DFT results

crystal & symmetry & system & experiment & theory & remark & result \\
\hline
tin disulfide & - & free-standing 2D crystal, two monolayers stacked with a 180° twist, sulfur above sulfur & - & PET-OMAD-S+D3(BJ) (machine-learned potential) & - & interlayer binding energy E_b of the two sheets 0.286 J/m2 \\
tetragonal germania & - & - & volume 9.22 Å³/atom (diffraction) & PBE & - & volume per atom 9.8 Å^3/atom \\
Bi1 Sb1 Se1 Te2 & - & free-standing 2D crystal, two monolayers in the same orientation, tellurium above selenium & - & PBE+D3(BJ) & doubtful & ionisation energy 4.86 eV \\
vanadium ditelluride & - & free-standing 2D crystal, 180°-twisted bilayer, Te-on-V stacking & - & WC & doubtful & electronic density of states near the Fermi level (within about 0.2 eV) 0.287 states/eV per atom; spin polarisation near the Fermi level -21.80 % \\
N4 O2 Si2 Ti1 Zr1 & P1, triclinic & superlattice, 1/1 stacking & - & r²SCAN & - & theoretical bandgap 3.12 eV \\
Al2SbAs & P-4m2 & 2 + 2 superlattice & - & PET-OMAD-S+D3(BJ) (machine-learned potential) & - & enthalpy of formation -0.17 eV per atom \\
Bi1 In1 Se1 Te2 & - & free-standing 2D crystal, 180°-twisted bilayer, Te-on-In stacking & - & PBE+D3(BJ) & doubtful & ionisation energy 5.43 eV \\
tungsten ditelluride & - & free-standing 2D crystal, double layer, 180° relative rotation, Te facing a hollow of the other layer & - & rev-vdW-DF2 & - & unit-cell parameter a 3.550 Å; average nearest-neighbor distance 2.742 Å; height difference Δz between the highest and lowest atoms 10.92 Å; spacing d between monolayer centers in the bilayer 7.276 Å \\
Rh & Fm-3m & - & a = 3.804 Å (cF4), density 12420 kg/m³, or 12.42 g/cm³ (fcc) & PBEsol & - & unit-cell parameter a 3.780 Å; crystallographic density D_x 12.66 g/cm³; average nearest-neighbor distance 2.673 Å; mean interatomic distance between rhodium and its 12 nearest neighbouring atoms 2.673 Å \\
FeCoPt & I4mm & - & - & PBEsol & - & crystallographic density D_x 13.81 g/cm³; average nearest-neighbor distance 2.493 Å; unit-cell parameter a 2.679 Å; c-axis length 10.38 Å; mean interatomic distance between platinum and its 12 nearest neighbouring atoms 2.654 Å \\
cobalt bromide & - & free-standing 2D crystal, two monolayers in the same orientation, bromine above bromine & - & HSEsol & doubtful: the run may have ended in a false, metastable or unconverged electronic or spin state & ionisation energy 7.29 eV \\
manganese antimonide & P6₃/mmc, hexagonal & - & a = 4.128, c = 5.796 Å (NiAs type), density 6.71 g/cm³ (hexagonal) & PBEsol & - & unit-cell parameter a 3.990 Å; c-axis length 5.451 Å; crystallographic density D_x 7.809 g/cm³; average nearest-neighbor distance 2.676 Å; mean interatomic distance between antimony and its 6 nearest neighbouring atoms 2.676 Å \\
GaTe & - & sheet, two layers, parallel, Te over a hollow & - & MACE-MPA-0+D3(BJ) (machine-learned potential) & - & interlayer binding energy E_b of the two sheets 0.295 J/m2 \\
Hf2ZrSnH8 & R-3m & 1 + 1 superlattice & - & r²SCAN & - & crystallographic density D_x 7.671 g/cm³; average nearest-neighbor distance 2.031 Å; unit-cell parameter a 3.291 Å; c-axis length 39.81 Å; mean interatomic distance between zirconium and its 8 nearest neighbouring atoms 2.078 Å; mean interatomic distance between tin and its 8 nearest neighbouring atoms 2.752 Å \\
InGaPAs & Pmm2 & 1 + 1 superlattice & - & PBEsol & - & bulk modulus B_0 68 GPa \\
CsRbO2 & Pmmm & 2 + 2 superlattice & - & PBE & - & conduction-band effective mass 0.56 m₀ \\
Cd3 S2 Se2 Zn1 & Pm, monoclinic & - & - & HSE06@PBE & - & theoretical bandgap 1.64 eV \\
indium gallium nitride (In₂GaN₃) & P3m1, trigonal & - & - & rSCAN & doubtful: it includes the strain energy of another functional's geometry & enthalpy of formation -0.20 eV per atom \\
sodium tantalum niobium oxide (Na₂TaNbO₆) & R3, rhombohedral & - & - & SevenNet-0 (machine-learned potential) & - & volume per atom 12.4 Å^3/atom \\
MoSe2 & - & sheet, two layers, turned 180°, Se over a hollow & - & LDA & - & E_vac − E_CBM 4.16 eV \\
Ge1 Si1 W1 & I4mm, tetragonal & - & - & PBE+SOC & - & electronic density of states near the Fermi level (within about 0.4 eV) 0.195 states/eV per atom \\
tungsten disulfide & - & free-standing 2D crystal, two monolayers stacked with a 180° twist, sulfur above sulfur & - & revPBE & - & E_vac − E_CBM 3.71 eV \\
Al1 As1 In1 P1 & Pmm2, orthorhombic & - & - & PBE & - & crystallographic density D_x 4.140 g/cm³; average nearest-neighbor distance 2.476 Å; unit-cell parameter a 4.109 Å; b lattice parameter 4.137 Å; c-axis length 5.844 Å; mean interatomic distance between phosphorus and its 4 nearest neighbouring atoms 2.499 Å \\
Hf1 S1 Te1 & - & free-standing 2D crystal & - & PBE & doubtful: it includes the strain energy of another functional's geometry & enthalpy of formation -1.13 eV per atom \\